DFT results

## Fe₂PtPd (space group Pmm2, #25)
DFT (LDA) results
remark: doubtful: it includes the strain energy of another functional's geometry
heat of formation: -0.07 eV/atom

## GeSi₃O₈ (space group P3, #143), -1.5% biaxial strain in the (0001) plane
DFT-PBEsol results
hole effective mass (harmonic mean over directions): 1.787 m_0

## α-iron
MEAM (force field) results
K_0: 173 GPa
experimental value: bulk modulus = 168 GPa (α, 300 K)

## GaScAl₂O₆ (space group R3, #146), -2.25% biaxial strain in the (0001) plane, other dimensions held
PET-MAD-S 1.6+D3(BJ) (machine-learned potential) results
E(ε) − E(0): 18.19 meV/atom
avg. in-plane stress (+ = tension): -14.30 GPa

## hafnium dibromide, atomically thin sheet
hybrid DFT (HSE06) results
calculated min. direct gap: 1.475 eV

## magnesium metastannate (space group R32, #155)
DFT-PBEsol results
lattice parameter a: 5.256 Å
cell parameter along the c axis: 14.19 Å
density: 5.607 g/cm3
mean distance to the closest neighbouring atom: 2.046 Å
distance from oxygen to the closest atom in its first coordination shell: 2.039 Å
longest O bond length in the first coordination shell: 2.200 Å

## GaBN₂ (space group P-4m2, #115)
AM05 results
frequency of the lowest Γ-point optical mode (negative values denote imaginary frequencies): 338.9 1/cm

## Cd₃ZnTe₄ (space group P-43m, #215)
DFT-PBE results
density: 5.482 g/cm3
mean distance to the closest neighbouring atom: 2.764 Å
lattice parameter a: 6.515 Å
average of the 4 shortest interatomic distances from the Te site: 2.823 Å

## 3R-tungsten disulfide (space group R3m, #160), +2.4% shear strain between [1-100] and [0001]
PBE+D3(BJ) results
E(ε) − E(0): 0.775 meV/atom
tangential stress: 0.615 GPa

## Ge₅SSe₂Te₂ (space group Cm, #8), -1.5% biaxial strain in the (001) plane
HSE06@PBE results
remark: doubtful: the step to a band edge, which was taken from another method's bands, may not hold here
calculated bandgap: 0.39 eV

## thorium germanate (space group I4₁/a, #88), -1.5% biaxial strain in the (001) plane
DFT (r2SCAN) results
remark: without LO-TO splitting
highest optical phonon frequency at Γ: 789 1/cm

## SnGe₃Te₄ (space group C2/m, #12)
MACE-MPA-0 (machine-learned potential) results
G_Hill: 27.46 GPa
Hill-averaged Young's modulus: 68.39 GPa
VRH Poisson's ratio: 0.245
longitudinal sound speed in the polycrystalline material: 3.625 km/s
isotropic aggregate V_S: 2.106 km/s
Debye characteristic temperature from elastic data: 228.0 K
experimental value: Ge0.75Sn0.25Te (alloy, R3m): longitudinal speed of sound = 3 km/s (resonant ultrasound spectroscopy), transverse speed of sound = 1.6 km/s (resonant ultrasound spectroscopy); SnGe3Te4 (alloy, R3m): shear modulus = 16.5 GPa (resonant ultrasound spectroscopy at room temperature), Young's modulus = 42.9 GPa (resonant ultrasound spectroscopy at room temperature), Poisson's ratio = 0.29 (resonant ultrasound spectroscopy at room temperature)

## rock-salt InN (space group Fm-3m), on the lattice of ZrN
DFT-PBE results
G_Hill: 118.5 GPa
Hill-averaged Young's modulus: 301.7 GPa
single-crystal elastic constant C11: 364.0 GPa
single-crystal elastic constant C12: 150.5 GPa
single-crystal elastic constant C44: 127.0 GPa

## Lu₃InN₄ (space group C2/m, #12), C2/m order with 46% unlike pairs
PET-MAD-S 1.6 (machine-learned potential) results
volume per atom: 13.0 Å3/atom

## 19H-silicon carbide
GFN1-xTB (tight binding) results
calculated bandgap: 2.31 eV
experimental value: SiC (6-layer polytype, P63mc): band gap = 3.02 eV (an indirect gap, less the exciton's binding energy, at 4.2 K, by photoluminescence)

## ZrSn₃S₈ (space group R-3m, #166)
PET-OMat-S (machine-learned potential) results
K_0: 36 GPa

## NiSc₂O₄ (space group I4/mmm, #139)
DFT (r2SCAN) results
total magnetic moment per atom: 0.27 μB/atom

## Al₂NP (space group P3m1, #156)
DFT-PBE results
heat of formation: -0.68 eV/atom

## NaLaZr₂O₆ (space group Pmm2, #25)
DFT-PBEsol results
lattice parameter a: 4.070 Å
lattice constant b: 8.260 Å
cell parameter along the c axis: 4.138 Å
density: 5.256 g/cm3
mean distance to the closest neighbouring atom: 2.127 Å

## Ge₂STe (space group Cm, #8), +2% biaxial strain in the (001) plane
DFT-PBE results
volume per atom: 25.7 Å3/atom

## InGa₃Se₂S₂ (space group P3m1, #156), -2.25% biaxial strain in the (0001) plane
PBE+D3(BJ) results
strain perpendicular to the (0001) plane: 1.239 %

## L10 PtZn, at 9 GPa
DFT-PBE results
remark: without LO-TO splitting
highest optical phonon frequency at Γ: 215 1/cm

## MnCoC₂O₆ (space group R-3, #148)
DFT-PBE results
remark: doubtful
calculated bandgap: 0.32 eV

## ErYAgCd (space group F-43m, #216)
PET-OMat-S (machine-learned potential) results
K_0: 60 GPa

## Al3GaSb2As2 (space group Cmm2), +3.6% biaxial strain in the (001) plane
DFT-PBEsol results
lattice parameter a: 8.664 Å
lattice constant b: 8.666 Å
cell parameter along the c axis: 5.706 Å
density: 4.218 g/cm3
mean distance to the closest neighbouring atom: 2.561 Å
distance from antimony to the closest atom in its first coordination shell: 2.643 Å

## Mg2SSe (space group P-4m2), +3.6% biaxial strain in the (001) plane, other dimensions held
DFT-PBE results
remark: without LO-TO splitting
highest optical phonon frequency at Γ: 291 1/cm

## Ag₆InSn (space group P4/mmm, #123), -1.5% biaxial strain in the (001) plane
DFT (LDA) results
remark: doubtful
density of states N(E) averaged over approximately E_F ± 0.2 eV: 0.312 states/eV per atom
E(ε) − E(0): 2.625 meV/atom

## Ga₃AlN₄ (space group P3m1, #156), -0.5% biaxial strain in the (10-10) plane
DFT-PBEsol results
effective mass of electrons: 0.21 m_0

## GeSiO₄ (space group P6₃, #173)
PBE0@PBE results
calculated min. direct gap: 6.965 eV

## rock-salt silver chloride (space group Fm-3m, #225), +3% uniaxial strain along [001], other dimensions held
DFT (r2SCAN) results
frequency of the lowest Γ-point optical mode (negative values denote imaginary frequencies): 77.80 1/cm
average ε_∞: 4.433
experimental value: unstrained AgCl (rocksalt, Fm-3m): electronic permittivity = 4.2

## AuNiO₂ (space group P6₃/mmc, #194), +3% uniaxial strain along [1-100]
MACE-MPA-0 (machine-learned potential) results
volume per atom: 12.0 Å3/atom

## Co₂WMoO₈ (space group P2, #3)
PET-OMat-S (machine-learned potential) results
G_Hill: 58.22 GPa
Hill-averaged Young's modulus: 153.7 GPa
VRH Poisson's ratio: 0.320
longitudinal sound speed in the polycrystalline material: 5.846 km/s
isotropic aggregate V_S: 3.007 km/s
Debye characteristic temperature from elastic data: 446.8 K